{"formula": "BaAgLiSe2", "sg": "Cmme", "xc": "HSE06", "atomic volume [Å³ per atom]": 25.1}
{"formula": "SrHg2InBi", "sg": "C2/m", "case": "(010) plane strained biaxially by +2%", "xc": "vdW-DF", "atomic volume [Å³ per atom]": 32.3}
{"formula": "InGa5B2N8", "sg": "R3m", "xc": "r2SCAN", "atomic volume [Å³ per atom]": 10.6}
{"formula": "Na4LiI5", "sg": "R-3m", "case": "-1% biaxial strain in the (11-20) plane", "xc": "r2SCAN", "atomic volume [Å³ per atom]": 31.8}
{"formula": "ZrGeO4", "sg": "I41/a", "case": "-1% biaxial strain in the (001) plane", "observed": "unstrained ZrGeO4 (I41/a): volume = 10.41 Å³/atom (diffraction)", "xc": "r2SCAN", "atomic volume [Å³ per atom]": 10.4}
{"formula": "Ba3PbO4", "sg": "Cmmm", "xc": "LDA", "atomic volume [Å³ per atom]": 19.2}
{"formula": "β-Cr2N", "sg": "P-31m", "case": "at 4 GPa", "observed": "Cr2N (P-31m) at ambient pressure: volume = 9.97 Å³/atom (diffraction)", "xc": "PBEsol", "atomic volume [Å³ per atom]": 9.2}
{"formula": "C16H11ClO", "sg": "P1", "observed": "volume = 10.22 Å³/atom (100 K, diffraction)", "xc": "PET-OMAD-S+D3(BJ) (machine-learned potential)", "atomic volume [Å³ per atom]": 9.6}
{"formula": "Ag4Au5Mn", "sg": "P2/m", "xc": "PET-OMat-S (machine-learned potential)", "remark": "not the ground state", "atomic volume [Å³ per atom]": 17.6}
{"formula": "LuHBrI", "sg": "P-3m1", "case": "P-3m1 site ordering, fraction of unlike pairs = 25%", "xc": "rev-vdW-DF2", "atomic volume [Å³ per atom]": 23.0}
{"formula": "Mn2Rh3Ge", "sg": "P-3m1", "case": "at 6 GPa", "xc": "PBEsol", "atomic volume [Å³ per atom]": 13.1}
{"formula": "CdMnSe2", "sg": "R3m", "xc": "PBEsol", "remark": "not the ground state", "atomic volume [Å³ per atom]": 26.3}